First-principles data

## B-type samarium(III) oxide
PBEsol results
lattice parameter a: 14.115 Å
b-axis lattice constant: 3.596 Å
lattice parameter c: 8.800 Å
experimental value: a = 14.16, b = 3.621, c = 8.84 Å (powder X-ray diffraction, on the paper's own axes)

## hexagonal osmium (P63/mmc)
optB86b-vdW results
lattice parameter a: 2.744 Å
lattice parameter c: 4.331 Å
experimental value: a = 2.733, c = 4.319 Å (hcp, 298 K)

## LuCo3B2 (P6/mmm)
r²SCAN0 results
lattice parameter a: 5.087 Å
lattice parameter c: 2.973 Å
experimental value: a = 4.959, c = 3.035 Å (298 K)

## delafossite palladium cobaltate
BEEF-vdW results
lattice parameter a: 2.886 Å
lattice parameter c: 17.988 Å
experimental value: a = 2.83, c = 17.743 Å (delafossite)